corundum V2O3 (R-3c): calculated and measured properties

Lattice constant a
- calculated, PBEsol: 4.776 Å
- calculated, LDA: 4.707 Å
- expt.: 4.933 Å (α-Al2O3 type)
- expt.: 4.952 Å (corundum, single crystal, metallic phase)
- expt.: 4.942 Å (diffraction)

Volume
- calculated, RPBE: 10.02 Å³/atom
- calculated, LDA: 9.052 Å³/atom
- calculated, PBEsol: 9.396 Å³/atom
- expt.: 9.91 Å³/atom (diffraction)
- expt.: 9.88 Å³/atom (diffraction)

Formation energy
- calculated, PBEsol: -2.401 eV/atom
- calculated, LDA: -2.643 eV/atom
- expt.: -299.4 kcal/mol, or -2.597 eV/atom (formation enthalpy, 298 K)

Lattice constant c
- calculated, LDA: 14.15 Å
- calculated, PBEsol: 14.24 Å
- expt.: 14.008 Å (karelianite)
- expt.: 14.002 Å (corundum, 298 K)
- expt.: 13.989 Å (295 K, powder XRD)
- expt.: 14.003 Å (corundum, single crystal, metallic phase)

Density
- calculated, LDA: 5.499 g/cm³
- calculated, PBEsol: 5.297 g/cm³
- expt.: 4.95 g/cm³ (corundum type)
- expt.: 4.87 g/cm³ (corundum, given as specific gravity)
- expt.: 5.0216 g/cm³ (corundum, 298 K, X-ray diffraction)
- expt.: 4.84 g/cm³